DFT (r2SCAN) run on LuF3 (lutetium fluoride) (space group P-3m1) finished: static dielectric constant ε0 = 10 [expt.: LuF3 (Pnma): static permittivity 9.093 (along a, 295 K, polarized infrared reflectance)]
r2SCAN+D4 run on rocksalt zinc oxide (space group Fm-3m) finished: static dielectric constant ε0 = 23 [expt.: ZnO (P63mc): static permittivity 8.75]
DFT (r2SCAN) run on Mg2CdZn2Te5 (space group I-4m2) finished: static dielectric constant ε0 = 9
DFT-PBEsol run on Mg5ZnSe6 (space group Cm) finished: static dielectric constant ε0 = 8
DFT (r2SCAN) run on Cs2Y2MgZnSe6 (space group Amm2) finished: static dielectric constant ε0 = 11
DFT-PBEsol run on KHI2 (space group I4/mcm), +1.5% biaxial strain parallel to (001) finished: static dielectric constant ε0 = 9
DFT (r2SCAN) run on NaTlCdS2 (space group C2/m) finished: static dielectric constant ε0 = 15
DFT-PBEsol run on reidite (zirconium silicate) (space group I41/a) finished: static dielectric constant ε0 = 16 [expt.: ZrSiO4 (zircon, I41/amd): static permittivity 12 (ceramic, approximate value)]
DFT-PBEsol run on Cu2YGaSe4 (space group I-42m) (remark: doubtful) finished: static dielectric constant ε0 = 12
DFT-PBEsol run on Cd2ZnF6 (space group P-3m1) finished: static dielectric constant ε0 = 28
DFT (r2SCAN) run on Ca4BiSe2I (space group I4/mmm) finished: static dielectric constant ε0 = 16
DFT-PBEsol run on CdInGaSe2Te2 (space group C2), uniaxial strain ∥ [001]: +2.4%, transverse dimensions constant (remark: doubtful) finished: static dielectric constant ε0 = 12
DFT (r2SCAN) run on SrMg2TeO6 (space group R-3) finished: static dielectric constant ε0 = 11
DFT (r2SCAN) run on SrIn2S4 (strontium indium sulfide) (space group I422) finished: static dielectric constant ε0 = 12
DFT (r2SCAN) run on Rb2HfCl6 (rubidium hafnium chloride) (space group R-3) finished: static dielectric constant ε0 = 7
DFT (r2SCAN) run on Na2HgSiS2Se2 (space group C2) finished: static dielectric constant ε0 = 13